{"compound": "Ru11Si5", "space_group": "Pm-3m, No. 221", "system": "cell parameters taken from Fe11Si5", "method": "r2SCAN", "bulk modulus [GPa]": 678}
{"compound": "SrCu2SiS4", "space_group": "P-42c, No. 112", "system": "P = 3 GPa", "method": "HSE06", "computed smallest direct gap [eV]": 2.080, "experiment": "SrCu2SiS4 (P31) at ambient pressure: smallest direct gap = 3.4 eV (powder, diffuse reflectance)"}